Computed values

r2SCAN+U+rVV10 gives K₃Cr₄F₁₂ (R3̄m, no. 166) a max. atomic moment of 3.14 Bohr magnetons, a μ_0M of 0.57 T and an energy gain of the FM state over the most stable alternative spin configuration of 3 meV per magnetic atom.

r2SCAN predicts that K₂Bi₃Te₆ (C2/m, no. 12) has a net magnetization of 0.00 μB/atom.

r2SCAN predicts that MnFe₂CoB₄ (Imm2, no. 44) has a ΔE_f of -0.29 eV/atom.

r2SCAN+rVV10 predicts that K2SrCr2O8 (R-3m) has a bulk modulus K of 51 GPa.

r2SCAN+U gives Mn₃SiO₈ (P2, no. 3) a net magnetization of 0.00 μB/atom.

LDA against the same mixture predicts that SrCuSb (P6₃/mmc, no. 194) (compare: mixture) has an energy above the competing phase assemblage in the local-density approximation of -60 meV/atom.

r2SCAN+rVV10 gives La2CuSbS5 (Ima2) a V/N of 21.3 A^3/atom.

PBE predicts that ScBeSi₃ (Cmmm, no. 65) has a mass density of 3.03 g/cc, an atomisation energy per atom of 4.51 eV/atom and a density of states at the Fermi energy of 0.39 per eV per atom.

HSE06 predicts that CsInGa₂ (Imm2, no. 44) has a computed smallest direct gap of 0.67 eV.

r2SCAN gives CaLa2Al (Cmcm) a V/N of 36.6 A^3/atom.

GW (G0W0@r2SCAN) gives HgF₂ (Pnma, no. 62) (start: r²SCAN) a computed band gap E_g of 3.20 eV.

PBE gives Cs2FeF6 (I4/mmm) a V/N of 21.5 A^3/atom.

r2SCAN gives TiNbS₄ (P2/m, no. 10) a net magnetization of 0.00 μB/atom.

r2SCAN gives KCu₂Mg₂V₃O₁₂ (C2/c, no. 15) a max. atomic moment of 0.68 Bohr magnetons, a μ_0M of 0.00 T and an energy gain of the FM state over the most stable alternative spin configuration of -13 meV per magnetic atom.

r2SCAN+U gives K₃MnO₃ (P2₁/c, no. 14) a max. atomic moment of 3.11 Bohr magnetons, a μ_0M of 0.00 T and an energy gain of the FM state over the most stable alternative spin configuration of -28.3 meV per magnetic atom.

r2SCANh predicts that TeO₂ (P3₁21, no. 152) has a computed smallest direct gap of 3.73 eV and a mass density of 5.65 g/cc. Experiment gives TeO2 (alpha-TeO2 (paratellurite), P41212) a smallest direct gap of 3.79 eV (powder, diffuse reflectance spectroscopy). Experiment gives TeO2 (tetragonal, P41212) a density of 5.99 g/cm³ (298 K, X-ray density).

r2SCAN gives Mg₃B₂N₄ (I2₁3, no. 199) a mass density of 2.20 g/cc, a signed distance to the hull of all other phases (positive above) of 117 meV/atom and an atomisation energy per atom of 5.08 eV/atom.

r2SCANh predicts that BaSrS₂ (R3̄m, no. 166) has a ΔE_f of -2.47 eV/atom.

PBE predicts that LiLaBi₂ (P4/nmm, no. 129) has a net magnetization of 0.00 μB/atom.

r2SCAN+rVV10 gives RbTl₂SbF₆ (P1, no. 1) a mass density of 6.21 g/cc and an atomisation energy per atom of 3.75 eV/atom.

r2SCAN+U+rVV10 predicts that W₂Br₃Cl₃ (P6̄2m, no. 189) has a mass density of 5.31 g/cc and a signed distance to the hull of all other phases (positive above) of 25 meV/atom.

r2SCAN predicts that V₅O₁₂ (Imm2, no. 44) has a max. atomic moment of 0.75 Bohr magnetons, a μ_0M of 0.00 T and an energy gain of the FM state over the most stable alternative spin configuration of -35 meV per magnetic atom.

vdW-DF-cx gives SnSe (P3m1, no. 156) a V/N of 28.4 A^3/atom. In experiments on SnSe (Fm-3m), the volume is 27.27 Å³/atom (diffraction).

r2SCAN+U gives corundum-type V2O3 (R-3c) a net magnetization of 0.00 μB/atom.

HSE06 predicts that Cs₂ThO₃ (C2/m, no. 12) has a computed smallest direct gap of 3.78 eV and a bandgap calculated with spin–orbit coupling (SOC) of 3.64 eV.

r2SCAN gives U4Co7Si6 (Im-3m) (no spin) a mass density of 10.34 g/cc, an atomisation energy per atom of 5.12 eV/atom and a density of states at the Fermi energy of 1.581 per eV per atom.

r2SCAN+U+rVV10 gives AgMnTiBr₆ (P312, no. 149) a mass density of 4.76 g/cc and a signed distance to the hull of all other phases (positive above) of 24 meV/atom.

PBEsol+DMFT at 600 K with a fixed double counting predicts that KCoCl₄ (I4₁/a, no. 88) (double counting: fixed, kelvin: 600) has a magnetic-ion contribution to the states at the poorer edge of the DMFT gap (0 if there is no gap or a wide band sets it) of 0.0 %.

r2SCAN gives LuCo2Be4 (P42/mnm) a net magnetization of 0.00 μB/atom.

r2SCAN gives ScTiO₃ (R3̄, no. 148) a V/N of 11.1 A^3/atom.

r2SCAN predicts that Na₂PdGe (P6₃/mmc, no. 194) has a V/N of 21.7 A^3/atom.

r2SCAN+U+rVV10 gives LiMnRuBr₆ (P2/m, no. 10) a max. atomic moment of 4.50 Bohr magnetons, a μ_0M of 0.20 T and an energy gain of the FM state over the most stable alternative spin configuration of 1 meV per magnetic atom.